Computed values

[PET-OMat-S (machine-learned potential)] RuPtPdNi (Pmmm, orthorhombic): softest optical mode frequency at q = 0 (negative if unstable) = 114.7 1/cm
[SevenNet-l3i5 (machine-learned potential)] NiRhAl3 (P3m1, trigonal) (remark: without LO-TO splitting): highest-frequency Γ mode without LO–TO splitting = 344 1/cm
[DFT-PBEsol] antiperovskite Sc3InN (Pm-3m, cubic) (remark: doubtful: it includes the strain energy of another functional's geometry): heat of formation = -1.3 eV per atom
[PBE+D3(BJ)] In3GaSe2S2 (P3m1, trigonal), (0001)-plane biaxial strain: -2%: hole effective mass (harmonic mean over directions) = 0.267 m0, strain energy E_s = 6.465 meV per atom, mean in-plane stress σ_∥ (positive = tensile) = -1.958 GPa
[DFT (LDA)] RbMgF3 (Pm-3m, cubic) (remark: doubtful): hole effective mass (harmonic mean over directions) = 2.288 m0
[DFT-PBE] La2Ni8AlGa (P-6m2, hexagonal), +6.75% shear deformation between [1-100] and [0001]: D(E) averaged from about 0.4 eV below to about 0.4 eV above E_F = 0.674 states/eV per atom
[DFT-PBEsol] CsRbGe2Cl6 (Pm, monoclinic): volume per atom = 32 Å^3/atom
[DFT-PBEsol] In4SeS3 (Pm, monoclinic), +1.2% shear deformation between [001] and [010] (remark: doubtful: the k-points may have missed a band edge, or a crossing of bands): m_e* = 0.31 m0
[DFT-PBE] SnGeSi4N8 (Pm, monoclinic), (001)-plane biaxial strain: -2%: volume per atom = 12 Å^3/atom
[DFT (LDA)] RbLiO (P63/mmc): volume per atom = 14 Å^3/atom [experimental value: RbLiO (Pnma): volume = 17.11 Å³/atom (diffraction)]
[PW91] HfZrTi2Se8 (P2/m, monoclinic) (remark: doubtful: it includes the strain energy of another functional's geometry): heat of formation = -1.2 eV per atom
[MACE-MPA-0 (machine-learned potential)] PtAg5 (P-3m1): elastic tensor component C44 = 23.98 GPa, Poisson's ratio ν_H in the Hill approximation = 0.354, polycrystalline longitudinal sound velocity = 3.569 km/s, transverse elastic wave velocity in the polycrystal = 1.698 km/s, Debye temperature derived from elastic moduli = 219.7 K
[DFT-PBE] NbZr3N4 (Cmmm, orthorhombic): heat of formation = -1.6 eV per atom
[DFT (r2SCAN)] TaNiSi2 (Pmn21): volume per atom = 13 Å^3/atom
[DFT-PBEsol] Ga2AlN3 (P6_3mc, hexagonal), (10-10)-plane biaxial strain: -3%, cell clamped out of plane: hole effective mass (harmonic mean over directions) = 0.620 m0, strain energy E_s = 31.14 meV per atom, mean in-plane stress σ_∥ (positive = tensile) = -15.74 GPa
[DFT-PBE] YBiAl2O6 (R32, rhombohedral): volume per atom = 11 Å^3/atom
[MACE-MPA-0 (machine-learned potential)] Nb2WTiO8 (Pm): softest optical mode frequency at q = 0 (negative if unstable) = -54.81 1/cm
[DFT-PBE] In2Al5PAs6 (Cm, monoclinic): heat of formation = -0.4 eV per atom
[DFT (LDA)] W3MoB8 (P3m1, trigonal) (remark: doubtful: it includes the strain energy of another functional's geometry): heat of formation = -0.4 eV per atom
[rev-vdW-DF2] TiReS2Se2 (P-6m2, hexagonal), lattice fixed to that of NbReS2Se2: mean nearest-neighbor separation = 2.478 Å, mean distance d_avg of the 6 nearest atoms from the Ti site = 2.541 Å
[DFT-PBEsol] Fe4CoNi (Amm2, orthorhombic), +2.25% shear deformation between [010] and [100]: total magnetic moment per atom = 2.2 μB/atom
[DFT-PBEsol] Sc2InAlN4 (R-3m, rhombohedral), (0001)-plane biaxial strain: +1.2%: volume per atom = 11 Å^3/atom
[PBE+D3(BJ)] HfZrSnSe6 (P3m1, trigonal): volume per atom = 25 Å^3/atom
[DFT-PBE] SrCa2F6 (I4/mmm, tetragonal), -1.5% [100] uniaxial strain: calculated E_g (direct) = 7.351 eV